Computed values

| compound | space group | case | expt. | theory | remark | result |
|---|---|---|---|---|---|---|
| Sr2YOsO6 | P21/c | - | - | r2SCAN | - | shear elastic modulus 73 GPa; Young's modulus 189 GPa |
| MgInAlTe4 | I-4 | - | - | r2SCAN | - | incompressibility 27 GPa |
| LiPrSb | P4/nmm | (112) surface | - | r2SCAN | - | surface formation energy 0.83 J m-2 |
| α-lanthanum metaborate | - | - | - | HSE06 | - | heat of formation -2.89 eV/atom |
| monoclinic MnTaOF5·4H2O | P21, #4 | - | - | the RPA on the spins' coupling (on r2SCAN+U's orbitals) | too small to rank the orders | E_AFM − EFM (RPA) 0.0 meV per magnetic atom |
| tetragonal TaSiAs | P4/nmm, #129 | - | - | r2SCAN | - | mass per unit volume 9.77 g/cm^3; energy relative to the most stable decomposition products -48 meV/atom; cohesive energy (E_coh) 5.71 eV/atom; electronic density of states at the Fermi level N(EF) 0.24 per eV per atom |
| monoclinic Ag2Ga2Se3S | C2, #5 | - | - | HSE06 | - | calculated E_gap 1.67 eV |
| trigonal Na2CaO2 | P-3m1, #164 | - | - | HSE06 | - | calculated lowest direct bandgap 4.36 eV |
| tetragonal FePt2Be | I4/mmm, #139 | - | - | r2SCAN | - | mass per unit volume 14.51 g/cm^3; energy relative to the most stable decomposition products 110 meV/atom; cohesive energy (E_coh) 5.42 eV/atom; electronic density of states at the Fermi level N(EF) 0.22 per eV per atom |
| tetragonal AgHg2AlTe4 | I-4, #82 | - | - | r2SCAN+rVV10 | - | volume per atom 32.4 A^3/atom |
| trigonal dicalcium germanate | P-3m1, #164 | - | Ca2GeO4 (Pnma): volume 14.46 Å³/atom (295 K, diffraction) | r2SCAN | - | volume per atom 14.6 A^3/atom |
| orthorhombic Y2Co5B4 | Fmmm, #69 | - | - | r2SCAN | - | max. atomic moment 0.55 μ_B; μ_0M_s 0.05 T; magnitude of the spin polarization at the Fermi level 38 %; energy by which FM order is favored over the best competing order 20 meV per magnetic atom |